DFT results

Compound & Space group & Case & Theory & Remark & Result & expt. \\
\hline
rutile-type TiO₂ with 1 Pb and 2 Ta substituted on the Ti sublattice per 8-formula-unit cell & - & lowest-energy arrangement identified, zero stress, space group Cm (No. 8), axes of the ideal rutile cell with a ≤ b & DFT (PBEsol) & not checked against measurements & unit-cell dimension a 4.988 Å; b lattice parameter 4.988 Å; lattice parameter c 3.078 Å; unit-cell volume per formula unit (V/Z) 37.79 Å³; largest deviation of α, β or γ from 90° 9.0 ° & - \\
wurtzite AlN with Mg on 4.17% of the cation sites and O on 4.17% of the anion sites & - & stress-free, one quasi-random Al46Mg2N46O2 cell & DFT (PBEsol) & not checked against measurements & a-axis length 3.122 Å; lattice constant c 4.986 Å & - \\
HfO₂:(Al,Nb) in the polar Pca2₁ phase, on 3.12% and 3.12% of cation sites respectively & - & 0 GPa, Hf₃₀AlNbO₆₄ quasirandom supercell, single configuration & HSE06 hybrid DFT & not checked against measurements & a-axis length 5.247 Å; unit-cell parameter b 5.016 Å; lattice constant c 5.050 Å & - \\
orthorhombic Ni₅Al₃ & Cmmm, #65 & with lattice parameters ordered a < b & r2SCAN meta-GGA & - & unit cell dimension a 6.5772 Å; b-axis lattice constant 7.4016 Å; lattice parameter c 3.7279 Å & - \\
Ge-doped BaTiO₃ perovskite (1 Ge replacing Ti per 8 f.u.) & - & R3m phase, no external stress, a ≤ b ≤ c in pseudocubic notation & DFT-LDA & not checked against measurements & unit-cell dimension a 3.934 Å; b lattice parameter 3.934 Å; lattice parameter c 3.934 Å; unit-cell volume per formula unit (V/Z) 60.89 Å³; average cation–anion–cation bond angle between linked octahedra 176.1 ° & - \\
Zn+Si co-substituted rocksalt GaN (cation-site fractions: 4.17% Zn, 4.17% Si) & - & 0 GPa, Ga₄₄Zn₂Si₂N₄₈ quasirandom supercell, single configuration & DFT (PBEsol) & not checked against measurements & a-axis length 4.213 Å & - \\
hexagonal PdBi & P6₃/mmc, #194 & - & r2SCAN meta-GGA & - & unit cell dimension a 4.266 Å; lattice parameter c 5.744 Å & a = 4.23, c = 5.69 Å (sobolevskite) \\
perovskite SrTiO3 with 4 Ba for Sr in 8 formula units & - & one quasi-random cell, (001) film clamped to the lattice of SrVO3, space group P42mc, pseudocubic axes a ≤ b & DFT (PBEsol) & not checked against measurements; for one orientation of the dopants & unit-cell dimension a 3.811 Å; b lattice parameter 3.811 Å; lattice parameter c 4.204 Å; unit-cell volume per formula unit (V/Z) 61.04 Å³; average cation–anion–cation bond angle between linked octahedra 167.6 ° & - \\
HfNiP & Pnma & axes b < a < c & r2SCAN meta-GGA & - & unit cell dimension a 6.279 Å; b-axis lattice constant 3.686 Å; lattice parameter c 7.101 Å & a = 6.24, b = 3.716, c = 7.135 Å (on the paper's own axes) \\
hexagonal CaNi₄B & P6/mmm, #191 & - & r2SCAN meta-GGA & - & unit cell dimension a 4.995 Å; lattice parameter c 6.774 Å & a = 5.066, c = 6.844 Å (diffraction) \\
Mg & Im-3m & - & RPBE & the lattice has imaginary phonons at 295 K in one or more functionals & unit cell dimension a 3.617 Å & - \\
anatase TiO2 with 1 Ca for Ti and 1 O vacancy in 12 formula units & - & lowest arrangement found, stress-free, space group Cm, the ideal anatase cell's axes a ≤ b & DFT (PBEsol) & not checked against measurements & unit-cell dimension a 3.766 Å; b lattice parameter 3.771 Å; lattice parameter c 9.916 Å; unit-cell volume per formula unit (V/Z) 35.20 Å³; largest deviation of α, β or γ from 90° 0.3 ° & - \\
Al₀.₇₅Sc₀.₂₅N with 16.7% cation-site Ga doping in the layered-hexagonal (h-BN-type) phase, layers held planar & - & epitaxially strained to the (0001) plane of the wurtzite phase at 0% biaxial strain, single Al₂₈Sc₁₂Ga₈N₄₈ SQS & r²SCAN+rVV10 & not checked against measurements & a-axis length 3.228 Å; lattice constant c 4.561 Å & - \\
hexagonal NaHg₂ & P6/mmm, #191 & - & DFT (PBEsol) & the lattice has imaginary phonons at 295 K in one or more functionals & unit cell dimension a 5.045 Å; lattice parameter c 3.174 Å & a = 5.029, c = 3.23 Å (modified AlB2 type) \\
Zn and Sn co-doped wurtzite GaN (4.17% and 4.17% of cation sites, respectively) & - & 0 GPa, Ga₄₄Zn₂Sn₂N₄₈ quasirandom supercell, single configuration & r2SCAN meta-GGA & not checked against measurements & a-axis length 3.200 Å; lattice constant c 5.209 Å & - \\
perovskite SrTiO₃ supercell of 8 formula units with 1 Ti replaced by W and 1 Sr removed & - & lowest arrangement found, stress-free, space group R3, pseudocubic axes a ≤ b ≤ c & DFT (PBEsol) & not checked against measurements & unit-cell dimension a 3.891 Å; b lattice parameter 3.891 Å; lattice parameter c 3.891 Å; unit-cell volume per formula unit (V/Z) 58.93 Å³; average cation–anion–cation bond angle between linked octahedra 170.4 ° & - \\
HfO₂:Sc (Pca2₁, 12.5% cation-site substitution, 3.12% of O sites vacant for charge balance) & - & (001) thin film under +2% biaxial strain, one quasirandom Hf₂₈Sc₄O₆₂ supercell & DFT (PBEsol) & not checked against measurements & a-axis length 5.306 Å; unit-cell parameter b 5.128 Å; lattice constant c 4.994 Å & - \\
cubic rocksalt (B1) GaN with 20.8% scandium substitution on the cation sublattice & - & 0 GPa, Ga₃₈Sc₁₀N₄₈ quasirandom supercell, single configuration & DFT (PBEsol) & - & a-axis length 4.280 Å & - \\
Heusler Cu₂HfAl & - & - & DFT (PBEsol) & - & unit cell dimension a 6.1376 Å & a = 6.172 Å \\
RP-structured Ca₃Ti₂O₇ & - & fully relaxed, space group Cmc2_1, axes of the ideal Ruddlesden-Popper cell with a ≤ b & r²SCAN+rVV10 & - & unit-cell dimension a 3.824 Å; b lattice parameter 3.824 Å; lattice parameter c 19.354 Å; unit-cell volume per formula unit (V/Z) 141.48 Å³ & - \\
AlN with 8.33% cation-site La doping in the layered-hexagonal (h-BN-type) phase, layers held planar & - & epitaxially strained to the (0001) plane of the wurtzite phase at +1% biaxial strain, single Al₄₄La₄N₄₈ SQS & r²SCAN+rVV10 & not checked against measurements & a-axis length 3.211 Å; lattice constant c 4.643 Å & - \\
wurtzite GaN with 50% Sc on the cation sublattice, the Sc atoms occupying only every other basal plane & - & variable-cell relaxation to zero stress, Ga₂₄Sc₂₄N₄₈ supercell & DFT (PBEsol) & - & a-axis length 3.359 Å; lattice constant c 5.222 Å & - \\
polar orthorhombic (Pca21) HfO2 with Y on 12.5% of the cation sites and Nb on 12.5% of the cation sites & - & stress-free, one quasi-random Hf24Y4Nb4O64 cell & DFT (PBEsol) & not checked against measurements & a-axis length 5.245 Å; unit-cell parameter b 5.038 Å; lattice constant c 5.066 Å & - \\
wurtzite AlN with 4.17% B on the cation sublattice & - & 0 GPa, Al₄₆B₂N₄₈ quasirandom supercell, single configuration & DFT-LDA & not checked against measurements & a-axis length 3.067 Å; lattice constant c 4.911 Å & - \\
polar Pca2₁ HfO₂ with cation-site Sc and anion-site F fractions of 3.12% and 1.56% respectively & - & 0 GPa, Hf₃₁ScO₆₃F quasirandom supercell, single configuration & DFT-LDA & not checked against measurements & a-axis length 5.181 Å; unit-cell parameter b 4.977 Å; lattice constant c 5.000 Å & - \\
polar orthorhombic (Pca21) Hf0.5Zr0.5O2 with uncompensated vacancies on 6.25% of the O sites & - & stress-free, one quasi-random Hf16Zr16O60 cell & DFT-LDA & not checked against measurements & a-axis length 5.195 Å; unit-cell parameter b 5.000 Å; lattice constant c 4.963 Å & - \\
Hf₀.₅Zr₀.₅O₂:(Y,W) in the polar Pca2₁ phase, on 12.5% and 6.25% of cation sites respectively & - & 0 GPa, Hf₁₃Zr₁₃Y₄W₂O₆₄ quasirandom supercell, single configuration & DFT-LDA & not checked against measurements & a-axis length 5.223 Å; unit-cell parameter b 5.026 Å; lattice constant c 5.043 Å & - \\
dhcp lanthanum & P6₃/mmc, #194 & - & RPBE & the structure isn't fully relaxed; the lattice has imaginary phonons at 295 K in one or more functionals & unit cell dimension a 3.834 Å; lattice parameter c 12.316 Å & a = 3.774, c = 12.17 Å (hexagonal) \\
GaN with 33.3% cation-site In doping in the layered-hexagonal (h-BN-type) phase, layers held planar & - & epitaxially strained to the (0001) plane of the wurtzite phase at +3% biaxial strain, single Ga₃₂In₁₆N₄₈ SQS & DFT-LDA & not checked against measurements & a-axis length 3.366 Å; lattice constant c 4.907 Å & - \\
rock salt GaN with Sc on 45.8% of the cation sites & - & stress-free, one quasi-random Ga26Sc22N48 cell & DFT (PBEsol) & - & a-axis length 4.347 Å & - \\
zinc blende Al₀.₆₇Sc₀.₃₃N co-doped with 2.08% Ca and 2.08% Hf on the cation sites & - & 0 GPa, Al₃₀Sc₁₆HfCaN₄₈ quasirandom supercell, single configuration & DFT-LDA & not checked against measurements & a-axis length 4.523 Å & - \\
HfO₂:(Ga,Nb) in the polar Pca2₁ phase, on 12.5% and 12.5% of cation sites respectively & - & 0 GPa, Hf₂₄Ga₄Nb₄O₆₄ quasirandom supercell, single configuration & DFT-LDA & not checked against measurements & a-axis length 5.189 Å; unit-cell parameter b 4.924 Å; lattice constant c 4.966 Å & - \\